Q: What does GGA-PBEsol give for Pd3Sn (space group Pmmn) (lattice parameters set to Ag3Sn values)?
A: The calculated energy band gap is 0.0 eV.

Q: What does HSE give for Ru2CuAl3 (space group Amm2)?
A: The calculated energy band gap is 0.0 eV.

Task: estimate the HSE06+D3(BJ) result for AlInSi2S6 (space group Cm) (uniaxial [100] strain of +1.2%).
Answer: calculated energy band gap 1.8 eV

Task: estimate the r²SCAN result for GdCo3B2 (space group P6/mmm).
Answer: calculated energy band gap 0.0 eV

Task: estimate the HISS result for Ti4N (space group Pm-3m).
Answer: calculated energy band gap 0.0 eV

Q: What does evGW0@PBEsol give for Ca2TaNbO7 (space group Cm)?
A: The calculated energy band gap is 6.8 eV.

Task: estimate the GGA-PBEsol result for LaAg2Au2 (space group Immm).
Answer: calculated energy band gap 0.0 eV

Task: estimate the r²SCAN result for CsRbO (space group F-43m).
Answer: calculated energy band gap 1.9 eV

Task: estimate the mTASK result for BaHfN2 (space group P4/nmm).
Answer: calculated energy band gap 2.3 eV
Measurements on it find a band gap of 2.17 eV (polycrystal, optical absorption edge).

Q: What does TPSS give for SnSiGe2 (space group Pmm2) (-0.8% uniaxial strain along [100])?
A: The calculated energy band gap is 0.0 eV.

Q: What does r²SCAN give for Cu3O (space group P-31m) (pressure: 12 GPa)?
A: The calculated energy band gap is 0.0 eV.

Q: What does HSE give for dizirconium silicide (Zr2Si) (space group P-62m)?
A: The calculated energy band gap is 0.0 eV.
When Zr2Si (tetragonal, I4/mcm) is measured, the band gap is 0 eV (metallic, no gap).